Simulation summary

## Co<sub>4</sub>RuSi<sub>5</sub> [P4/mmm]
PET-OMat-S (machine-learned potential) results
formation energy: -0.44 eV per atom

## Ga<sub>4</sub>AlNP<sub>4</sub> [P1]
r2SCAN+D4 results
remark: doubtful: it includes the strain energy of another functional's geometry
formation energy: -0.56 eV per atom

## Pt<sub>5</sub>Rh<sub>2</sub>Mo<sub>2</sub> [C2/m]
PET-OMat-S (machine-learned potential) results
formation energy: -0.28 eV per atom

## ZnCaBa [P4/mmm]
LDA results
formation energy: -0.06 eV per atom

## Zr<sub>3</sub>Mg [R-3m]
PBEsol results
formation energy: 0.05 eV per atom

## Sn<sub>2</sub>Pb<sub>4</sub>S<sub>3</sub>Se<sub>3</sub> [Cm]
r2SCAN+SOC results
remark: doubtful: it includes the strain energy of another functional's geometry
formation energy: -0.51 eV per atom

## orthorhombic PdS2 [Pbca], sheet, 1 layer
r²SCAN results
remark: doubtful: it includes the strain energy of another functional's geometry
formation energy: -0.32 eV per atom

## Ir<sub>2</sub>MoTi<sub>3</sub> [Cmmm]
PBEsol results
formation energy: -0.74 eV per atom

## Al<sub>2</sub>La<sub>2</sub>Se [R-3m]
N12 results
remark: doubtful: it includes the strain energy of another functional's geometry
formation energy: -1.10 eV per atom

## W<sub>3</sub>V<sub>3</sub>Ge<sub>2</sub> [R32]
vdW-DF3-opt2 results
remark: doubtful: it includes the strain energy of another functional's geometry
formation energy: -0.21 eV per atom

## Ga<sub>2</sub>Pd<sub>3</sub>Mn [P4/mmm]
HSE06 results
remark: doubtful: it includes the strain energy of another functional's geometry
formation energy: -0.73 eV per atom

## TaYN<sub>2</sub> [Pnma]
PET-MAD-S 1.6 (machine-learned potential) results
formation energy: -1.66 eV per atom

## Li3AlGa2O6 [Cm]
HSE06 results
formation energy: -2.12 eV per atom

## L10 AuCu [P4/mmm]
r²SCAN results
formation energy: -0.05 eV per atom
experiment: formation enthalpy = -18 kJ/mol (at 320 K, by liquid tin solution calorimetry)

## Cs2Pt3Te4 [Fmmm]
HSE06 results
remark: doubtful: it includes the strain energy of another functional's geometry
formation energy: -0.83 eV per atom

## SnCu<sub>2</sub>Sr [R-3m]
r2SCAN-L results
remark: doubtful: it includes the strain energy of another functional's geometry
formation energy: -0.26 eV per atom